Computed values

Compound	Theory	Result	observed
lanthanum zirconium oxide pyrochlore	rev-vdW-DF2	cell parameter a 10.806 angstrom	a = 10.795 Å (powder XRD at ambient conditions)
L12 PdCu3	HSE06	mean atomic volume 12.8 Å3/atom	volume 12.56 Å³/atom (diffraction)
half-Heusler HfPdSn	LDA	calculated min. direct gap 1.26 eV	-
Nb2CAs MAX phase	vdW-DF3-opt2	rigidity modulus μ of the isotropic aggregate 126 GPa; polycrystalline elastic modulus E 315 GPa; effective isotropic Poisson ratio 0.254; single-crystal elastic constant C11 342 GPa; single-crystal elastic constant C12 116 GPa; single-crystal elastic constant C13 166 GPa	-